{"compound": "LuNaCs2F6", "space_group": "Fm-3m", "method": "DFT-HSE06", "theoretical band-gap energy [eV]": 9.0}
{"compound": "Lu2Si2O7", "space_group": "C2/m", "method": "DFT-HSE06", "theoretical minimum direct energy gap [eV]": 6.51, "crystal density [g cm⁻³]": 6.20, "energy relative to competing phases [meV/atom]": -25, "experimental value": "optical gap = 7.15 eV (10 K, exciton peak in synchrotron VUV luminescence excitation), density = 6.02 g/cm³ (type C (monoclinic), powder, 293 K, pycnometer)"}
{"compound": "Be4Co2Lu", "space_group": "P4_2/mnm", "method": "DFT-r2SCAN", "net spin moment [Bohr magnetons per atom]": 0.0}
{"compound": "RuMn2Ba3O9", "space_group": "R3m", "method": "r2SCAN+U", "volume per atom [Å3/atom]": 13}
{"compound": "CuNI", "space_group": "Pnnm", "method": "DFT-r2SCAN", "O2 uptake by weight in the first reaction step [%]": 1.6}
{"compound": "AlPt2Gd", "space_group": "Pnma", "method": "DFT-r2SCAN", "volume per atom [Å3/atom]": 18}
{"compound": "In2Ba3O4S2", "space_group": "Amm2", "method": "r2SCAN+rVV10", "volume per atom [Å3/atom]": 22}
{"compound": "CsNaS", "space_group": "P4/nmm", "method": "DFT-r2SCAN", "theoretical band-gap energy [eV]": 3.1}
{"compound": "Sr3P2N3", "space_group": "Cmce", "method": "DD-RSH-CAM with spin-orbit coupling", "theoretical band-gap energy [eV]": 2.1}
{"compound": "Ir2DyB2", "space_group": "Fddd", "method": "DFT-PBE", "remark": "4f moments left out", "net spin moment [Bohr magnetons per atom]": 0.0}
{"compound": "V3Ga2B4", "space_group": "P-3m1", "method": "DFT-PBE", "volume per atom [Å3/atom]": 11}
{"compound": "FeO2H2F", "space_group": "Cc", "method": "PBE, unrelaxed", "avg. AM spin splitting (DFT-PBE) [eV]": 0.030, "max. AM spin splitting (DFT-PBE) [eV]": 0.13, "largest on-site moment m_max in GGA-PBE [Bohr magnetons]": 3.67}
{"compound": "Sn2Eu6CF", "space_group": "Fm-3m", "method": "DFT-r2SCAN", "volume per atom [Å3/atom]": 27}
{"compound": "BeCaK2F6", "space_group": "Fm-3m", "method": "DFT-PBE", "volume per atom [Å3/atom]": 13}
{"compound": "tolovkite (IrSbS)", "method": "PBEsol, harmonic", "lowest Γ-point optical phonon frequency (PBEsol, negative if imaginary) [cm-1]": 106, "highest zone-centre vibrational frequency in PBEsol neglecting LO–TO splitting [cm-1]": 355, "lowest phonon frequency at cell-doubling q-points (PBEsol, negative if imaginary) [cm-1]": 71, "largest imaginary phonon frequency from PBEsol (shown as negative, 0 if none) [cm-1]": 0, "highest phonon frequency calculated with PBEsol [cm-1]": 357, "average phonon wavenumber in GGA-PBEsol [cm-1]": 214}
{"compound": "CoThI6", "space_group": "R3", "method": "r2SCAN+U+rVV10", "theoretical minimum direct energy gap [eV]": 2.23}
{"compound": "β-FeSO4", "method": "r2SCAN+U+rVV10", "net spin moment [Bohr magnetons per atom]": 0.0}
{"compound": "WSrO4", "space_group": "I4_1/amd", "method": "DFT-HSE06", "theoretical minimum direct energy gap [eV]": 6.15}
{"compound": "CuBaB2O5", "space_group": "C2", "method": "DFT-PBE", "heat of formation [eV atom⁻¹]": -2.2}
{"compound": "MoTi2SbTe6", "space_group": "P-3m1", "method": "r2SCAN+D4", "theoretical band-gap energy [eV]": 0.0}
{"compound": "Bi2Ca7S10", "space_group": "R-3m", "method": "r2SCAN+rVV10", "volume per atom [Å3/atom]": 24}
{"compound": "MnFe2ReO6", "space_group": "R3", "method": "r2SCAN+U", "crystal density [g cm⁻³]": 6.91}
{"compound": "NiLiF3", "space_group": "P1", "method": "r2SCAN+rVV10", "heat of formation [eV atom⁻¹]": -2.6}
{"compound": "CuBr", "space_group": "Pm-3m", "method": "r2SCAN+D4", "net spin moment [Bohr magnetons per atom]": 0.0}
{"compound": "CdNa2O2", "space_group": "C2/c", "method": "DFT-HSE06", "net spin moment [Bohr magnetons per atom]": 0.0}
{"compound": "2H-GdI2", "method": "r2SCAN+rVV10", "site magnetic moment (max.) [Bohr magnetons]": 7.41, "saturation magnetisation μ_0M_s [T]": 0.00, "experimental value": "saturation moment per atom = 2.44 μB (bulk)"}
{"compound": "antiperovskite La3AlN", "space_group": "Pm-3m", "method": "DFT-r2SCAN", "crystal density [g cm⁻³]": 5.73, "cohesive energy per atom [eV atom⁻¹]": 4.92, "DOS(EF) [per eV per atom]": 0.46}
{"compound": "TiAgF6", "space_group": "P2_1/c", "system": "element: Ag", "method": "r2SCAN+U+V (U and V by linear response)", "maximum local magnetic moment (r2SCAN+U+V) [Bohr magnetons]": 0.58}
{"compound": "ordered MgTe0.5S0.5", "space_group": "Cmmm", "method": "DFT-PBE", "crystal density [g cm⁻³]": 2.93, "energy relative to competing phases [meV/atom]": 52, "cohesive energy per atom [eV atom⁻¹]": 3.23}
{"compound": "WRbBr6", "space_group": "C2/c", "method": "r2SCAN+U+rVV10", "maximum spin polarization of the current over all directions [%]": 0.0, "maximum altermagnetic spin splitting [eV]": 0.00, "average altermagnetic spin splitting [eV]": 0.000, "energy gain of the most stable altermagnetic configuration over the lowest non-altermagnetic one [meV per magnetic atom]": 0.0}
{"compound": "LaNiBi2", "space_group": "P21/m", "method": "DFT-r2SCAN", "net spin moment [Bohr magnetons per atom]": 0.0}
{"compound": "MnZnS2", "space_group": "I-42d", "method": "DFT-PBE", "crystal density [g cm⁻³]": 3.74, "energy relative to competing phases [meV/atom]": 10, "cohesive energy per atom [eV atom⁻¹]": 3.49}